Computed values

Formula & Symmetry & Functional & Remark & Result & experiment \\
\hline
Al4AsP3 & P-43m & PBE & - & theoretical density 2.663 g cm⁻³; average nearest-neighbor distance 2.401 Å; lattice parameter along the a axis 5.561 Å; As–neighbour distance averaged over the 4 closest atoms 2.451 Å; P–neighbour distance averaged over the 4 closest atoms 2.394 Å & - \\
Fe$_2$Cu$_4$PtNi & Amm2, No. 38 & r²SCAN & - & theoretical density 10.53 g cm⁻³; average nearest-neighbor distance 2.515 Å; lattice parameter along the a axis 4.239 Å; lattice parameter b 5.101 Å; lattice parameter c 9.036 Å; Fe–neighbour distance averaged over the 12 closest atoms 2.587 Å & - \\
zirconium tetrachloride & P2/c, No. 13 & PBE+D3(BJ) & - & theoretical density 2.809 g cm⁻³; lattice parameter along the a axis 6.323 Å; lattice parameter b 7.407 Å; lattice parameter c 6.208 Å; angle β between the conventional lattice vectors a and c 108.6 degrees; Zr–neighbour distance averaged over the 6 closest atoms 2.501 Å & density = 2.8 g/cm³ (monoclinic), a = 6.361, b = 7.407, c = 6.256 Å (X-ray diffraction, on the paper's own axes) \\
ordered NbPSe$_{0.75}$S$_{0.25}$ & C2, No. 5 & PBEsol & - & theoretical density 6.335 g cm⁻³; average nearest-neighbor distance 2.487 Å; lattice parameter along the a axis 5.881 Å; lattice parameter b 12.25 Å; lattice parameter c 5.880 Å; angle β between the conventional lattice vectors a and c 108.8 degrees & - \\
TiFe$_2$Ni$_3$O$_8$ & C2/m, No. 12 & PBEsol & doubtful & theoretical density 5.780 g cm⁻³; average nearest-neighbor distance 1.908 Å; lattice parameter along the a axis 9.868 Å; lattice parameter b 5.602 Å; lattice parameter c 5.805 Å; angle β between the conventional lattice vectors a and c 123.9 degrees & - \\
In$_9$Al$_2$GaSe$_{12}$ & P31m, No. 157 & PBE+D3(BJ) & - & theoretical density 5.207 g cm⁻³; average nearest-neighbor distance 2.604 Å; lattice parameter along the a axis 6.835 Å; lattice parameter c 16.59 Å; Ga–neighbour distance averaged over the 4 closest atoms 2.588 Å; Al–neighbour distance averaged over the 4 closest atoms 2.535 Å & - \\
AuK2ORb & P4/mmm & PBEsol & - & theoretical density 4.253 g cm⁻³; average nearest-neighbor distance 2.834 Å; lattice parameter along the a axis 5.179 Å; lattice parameter c 5.483 Å; K–neighbour distance averaged over the 2 closest atoms 2.590 Å; Rb–neighbour distance averaged over the 2 closest atoms 2.741 Å & - \\
ordered Ba$_{0.5}$Ca$_{0.5}$SnO$_3$ & Fm$\bar{3}$m, No. 225 & PBEsol & - & theoretical density 6.261 g cm⁻³; average nearest-neighbor distance 2.207 Å; lattice parameter along the a axis 8.153 Å; Ba–neighbour distance averaged over the 12 closest atoms 2.882 Å; Ca–neighbour distance averaged over the 12 closest atoms 2.882 Å & - \\
K2O8RbTa & I-4 & PBEsol & - & theoretical density 4.226 g cm⁻³; average nearest-neighbor distance 1.849 Å; lattice parameter along the a axis 6.899 Å; lattice parameter c 7.804 Å; K–neighbour distance averaged over the 4 closest atoms 2.702 Å; Rb–neighbour distance averaged over the 4 closest atoms 2.789 Å & - \\
Y$_3$Sc$_2$InN$_6$ & Cm, No. 8 & PBE & - & theoretical density 5.710 g cm⁻³; average nearest-neighbor distance 2.313 Å; lattice parameter along the a axis 17.39 Å; lattice parameter b 3.365 Å; lattice parameter c 5.832 Å; angle β between the conventional lattice vectors a and c 108.9 degrees & - \\
ordered Ge$_{1.5}$Sn$_{1.5}$P$_4$ & P$\bar{6}$, No. 174 & PBE & - & theoretical density 3.599 g cm⁻³; average nearest-neighbor distance 2.395 Å; lattice parameter along the a axis 10.69 Å; lattice parameter c 3.833 Å; P–neighbour distance averaged over the 3 closest atoms 2.453 Å & - \\
ordered PdTe$_{1.25}$Se$_{0.75}$ & P3m1, No. 156 & PBEsol & - & theoretical density 8.149 g cm⁻³; average nearest-neighbor distance 2.610 Å; lattice parameter along the a axis 7.864 Å; lattice parameter c 4.948 Å; Te–neighbour distance averaged over the 3 closest atoms 2.667 Å; Se–neighbour distance averaged over the 3 closest atoms 2.575 Å & - \\
ordered In$_{0.5}$Ga$_{0.5}$P$_{0.5}$Sb$_{0.5}$ & Pm, No. 6 & PBEsol & - & theoretical density 5.200 g cm⁻³; average nearest-neighbor distance 2.521 Å; lattice parameter along the a axis 7.350 Å; lattice parameter b 4.223 Å; lattice parameter c 14.08 Å; angle β between the conventional lattice vectors a and c 99.65 degrees & - \\
Y$_6$Tl$_2$SiC & Fm$\bar{3}$m, No. 225 & PBEsol & - & theoretical density 6.246 g cm⁻³; average nearest-neighbor distance 2.670 Å; lattice parameter along the a axis 10.15 Å; C–neighbour distance averaged over the 6 closest atoms 2.407 Å; Si–neighbour distance averaged over the 6 closest atoms 2.666 Å & - \\
ordered LiGeTa$_{0.25}$Nb$_{0.75}$O$_5$ & Pm, No. 6 & PBE & - & theoretical density 4.511 g cm⁻³; average nearest-neighbor distance 1.813 Å; lattice parameter along the a axis 7.621 Å; lattice parameter b 6.776 Å; lattice parameter c 7.827 Å; angle β between the conventional lattice vectors a and c 90.01 degrees & - \\
Si$_6$Sn$_5$Ge & Cm, No. 8 & PBEsol & - & theoretical density 4.473 g cm⁻³; average nearest-neighbor distance 2.456 Å; lattice parameter along the a axis 13.84 Å; lattice parameter b 4.182 Å; lattice parameter c 11.83 Å; angle β between the conventional lattice vectors a and c 115.2 degrees & - \\